Computed values

According to SevenNet-l3i5 (machine-learned potential), Pb4SSeTe2 [#160] (at a pressure of 3 GPa) (remark: without LO-TO splitting) has a highest-frequency Γ mode without LO–TO splitting of 199 cm^-1.

According to MACE-MPA-0 (machine-learned potential), GaInS2 (gallium indium sulfide) [#166] (remark: without LO-TO splitting) has a highest-frequency Γ mode without LO–TO splitting of 279 cm^-1.

According to SOGGA, Pd7Ga [Fm-3m] (remark: without LO-TO splitting) has a highest-frequency Γ mode without LO–TO splitting of 255 cm^-1.

According to PBEsol, V2Se3 (vanadium selenide) [#167] (remark: not the ground state; doubtful; without LO-TO splitting) has a highest-frequency Γ mode without LO–TO splitting of 303 cm^-1.

At the HSE06+D3 level, Se2S [C2] (+1% biaxial strain in the (010) plane) (remark: without LO-TO splitting) shows a highest-frequency Γ mode without LO–TO splitting of 368 cm^-1.

At the PBEsol level, Mg3ZnO4 (magnesium zinc oxide) [#25] (remark: without LO-TO splitting) shows a highest-frequency Γ mode without LO–TO splitting of 549 cm^-1.

At the PBEsol level, LiYNiSi (lithium yttrium nickel silicide) [#216] (lattice fixed to that of LiYPdSi) (remark: without LO-TO splitting) shows a highest-frequency Γ mode without LO–TO splitting of 359 cm^-1.

At the PBEsol level, Mg3N2 (magnesium nitride) [#167] ([0001] axis strained uniaxially by +1%) (remark: without LO-TO splitting) shows a highest-frequency Γ mode without LO–TO splitting of 550 cm^-1.

According to LDA+U, Cu3VSe3Te [R3m] (on the lattice of Cu3VS3Te) (remark: without LO-TO splitting) has a highest-frequency Γ mode without LO–TO splitting of 363 cm^-1.

According to LDA, 1T-PtSe2 ([11-20] axis strained uniaxially by +1%) (remark: doubtful: it relaxed to a cell whose proportions differ from the given one's by over 8%; without LO-TO splitting) has a highest-frequency Γ mode without LO–TO splitting of 220 cm^-1.

According to r2SCAN, zincblende HgSe [#216] ([111] axis strained uniaxially by -1%) (remark: without LO-TO splitting) has a highest-frequency Γ mode without LO–TO splitting of 117 cm^-1. As measured, unstrained HgSe (F-43m) has a highest zone-centre phonon of 133 cm⁻¹ (90 K, Raman scattering).

According to r2SCAN, InGa3AsSb3 [R3m] (-3% biaxial strain in the (0001) plane) (remark: without LO-TO splitting) has a highest-frequency Γ mode without LO–TO splitting of 254 cm^-1.

At the PET-MAD-S 1.6 (machine-learned potential) level, AlGaBAs3 [#44] (remark: without LO-TO splitting) shows a highest-frequency Γ mode without LO–TO splitting of 585 cm^-1.

At the PET-MAD-S 1.6 (machine-learned potential) level, Bi2O2Te [I4/mmm] (+3% uniaxial strain along [001]) (remark: without LO-TO splitting) shows a highest-frequency Γ mode without LO–TO splitting of 398 cm^-1.

At the HSE06 level, CaLiYIn intermetallic [#216] (lattice fixed to that of CaLiScIn) (remark: without LO-TO splitting) shows a highest-frequency Γ mode without LO–TO splitting of 292 cm^-1.

According to rVV10, TaS2 (tantalum sulfide) [#166] (uniaxial ε_[1-100] = -2.4%, ε⊥ = 0) (remark: without LO-TO splitting) has a highest-frequency Γ mode without LO–TO splitting of 366 cm^-1. Experimentally, unstrained TaS2 (2H, P63/mmc) has a highest zone-centre phonon of 404 cm⁻¹ (single crystal, 300 K, Raman spectroscopy).

According to PBEsol, hexagonal La2O3 [#164] ([1-100] axis strained uniaxially by +2%) (remark: without LO-TO splitting) has a highest-frequency Γ mode without LO–TO splitting of 439 cm^-1. In the lab, unstrained La2O3 (P-3m1) shows a highest zone-centre phonon of 408 cm⁻¹ (single crystal, Raman spectroscopy).

According to r2SCAN+D3(BJ)-ATM, BaAu2O4 (barium gold oxide) [#88] ([001] axis strained uniaxially by -1.2%) (remark: without LO-TO splitting) has a highest-frequency Γ mode without LO–TO splitting of 638 cm^-1.

At the SevenNet-l3i5 (machine-learned potential) level, SnGe3 (tin germanide) [#166] (uniaxial ε_[11-20] = +3%, ε⊥ = 0) (remark: without LO-TO splitting) shows a highest-frequency Γ mode without LO–TO splitting of 220 cm^-1.

At the PET-OMAD-S (machine-learned potential) level, CaHgO2 (calcium mercury oxide) [#166] (remark: without LO-TO splitting) shows a highest-frequency Γ mode without LO–TO splitting of 649 cm^-1.

According to PET-MAD-S 1.6 (machine-learned potential), Nb2Pt intermetallic [#140] (at a pressure of 9 GPa) (remark: without LO-TO splitting) has a highest-frequency Γ mode without LO–TO splitting of 284 cm^-1.

At the r2SCAN level, AlN [Fm-3m] (-1% biaxial strain in the (110) plane) (remark: without LO-TO splitting) shows a highest-frequency Γ mode without LO–TO splitting of 516 cm^-1. Measurements on AlN (F-43m) find a highest zone-centre phonon of 646 cm⁻¹ (film, infrared spectroscopic ellipsometry).

At the r2SCAN level, Ba5S4Se [#12] (remark: without LO-TO splitting) shows a highest-frequency Γ mode without LO–TO splitting of 214 cm^-1.

At the HSE06 level, Ir2NiGa [P4/mmm] (remark: without LO-TO splitting) shows a highest-frequency Γ mode without LO–TO splitting of 263 cm^-1.

According to r2SCAN, VRh2 intermetallic [#63] (remark: without LO-TO splitting) has a highest-frequency Γ mode without LO–TO splitting of 255 cm^-1.

According to HSE06, SrBeSbH [P3m1] (remark: without LO-TO splitting) has a highest-frequency Γ mode without LO–TO splitting of 1507 cm^-1.

At the HSE12s+SOC level, TiZn2Ga intermetallic [#123] (remark: without LO-TO splitting) shows a highest-frequency Γ mode without LO–TO splitting of 279 cm^-1.

According to r2SCAN, ZrMo2O8 (zirconium molybdenum oxide) [#31] ((001) plane strained biaxially by +0.8%) (remark: without LO-TO splitting) has a highest-frequency Γ mode without LO–TO splitting of 1014 cm^-1.

At the r2SCAN+D3(BJ) level, Zr4HfS3Se7 [#156] ([11-20] axis strained uniaxially by +3%) (remark: without LO-TO splitting) shows a highest-frequency Γ mode without LO–TO splitting of 316 cm^-1.

At the PET-MAD-S 1.6 (machine-learned potential) level, stannite-type SnCdCu2Te4 ([100] axis strained uniaxially by +1.5%) (remark: without LO-TO splitting) shows a highest-frequency Γ mode without LO–TO splitting of 180 cm^-1. As measured, unstrained SnCdCu2Te4 (I-42m) has a highest zone-centre phonon of 196 cm⁻¹ (powder, Raman).

According to HISS, Ti2CuAl3 intermetallic [#65] (remark: without LO-TO splitting) has a highest-frequency Γ mode without LO–TO splitting of 370 cm^-1.

According to PBEsol, spinel In2CdO4 ((111) plane strained biaxially by -2.4%) (remark: without LO-TO splitting) has a highest-frequency Γ mode without LO–TO splitting of 605 cm^-1.